Simulation summary

| formula | symmetry | system | functional | remark | result | lab value |
|---|---|---|---|---|---|---|
| CsMg$_3$ZnPAs$_2$ | Pmm2 | -0.5% (010) biaxial strain | PBEsol | - | volume 24.4 Å³ per atom | - |
| Hf$_3$PtS$_2$Se$_6$ | P2/m | [010] axis strained uniaxially by -1% | rev-vdW-DF2 | - | volume 23.3 Å³ per atom | - |
| SbInPAs | R3m | - | r2SCAN | doubtful: it includes the strain energy of another functional's geometry | formation energy 0.05 eV per atom | - |
| Ba2SnAl | R3m | - | PBEsol | - | formation energy -0.39 eV per atom | - |
| NpCo$_2$ | Fd-3m | +0.75% (001) biaxial strain | MACE-MPA-0 (machine-learned potential) | - | volume 14.5 Å³ per atom | unstrained NpCo2 (Fd-3m): volume 14.56 Å³/atom (diffraction) |
| KNiO$_6$I | P312 | [0001] axis strained uniaxially by +1.2% | HSE06 | - | mean transverse strain -0.092 % | - |
| MgZrF$_6$ | P4/mmm | +2.4% (001) biaxial strain | SevenNet-0 (machine-learned potential) | - | energy relative to the unstrained cell 13.47 meV/atom; mean in-plane stress, positive in tension 4.981 GPa | - |
| In4GaP3As2 | Imm2 | - | revTPSS | - | median energy of the optical transitions 3.822 eV | - |
| Mg$_2$Sc$_2$Ta | I4/mmm | - | PET-MAD-S 1.6 (machine-learned potential) | - | lowest optical phonon at the zone centre (negative if imaginary) 89.85 cm⁻¹ | - |
| Ge$_3$Sn$_2$S$_3$Se$_7$ | P3m1 | - | r2SCAN+rVV10 | - | formation energy -0.28 eV per atom | - |
| Cd3Mg2Cu2As4 | P-3m1 | - | r2SCAN | - | density of states within about 0.4 eV of the Fermi level 0.164 states/eV per atom | - |
| monoclinic InTaO$_4$ | - | +2% (010) biaxial strain | mBEEF | - | median energy of the optical transitions 7.855 eV; energy relative to the unstrained cell 8.076 meV/atom; mean in-plane stress, positive in tension 5.673 GPa | - |